At the PBEsol level, rhombohedral SnAl2SrO6 [R32] (remark: doubtful) shows a mean distance d_avg of the 3 nearest atoms from the Sn site of 2.040 Å.

At the MACE-MPA-0 (machine-learned potential) level, monoclinic NiPd2RuSi4 [Pm] (ε_[100] = +1.2%, uniaxial) shows a mean atomic volume of 13.9 Å³ per atom.

At the LDA level, tetragonal NbBa2YO6 [P4/mmm] (remark: doubtful: the gap is so narrow that the bands may be crossed or inverted) shows a theoretical energy band gap of 0.04 eV. As measured, NbBa2YO6 (Fm-3m) has a band gap of 3.8 eV (powder, diffuse reflectance).

According to RPBE, rhombohedral NiCoRu2Si8 [R3m] has a density of states within about 0.4 eV of the Fermi energy of 0.363 states/eV per atom.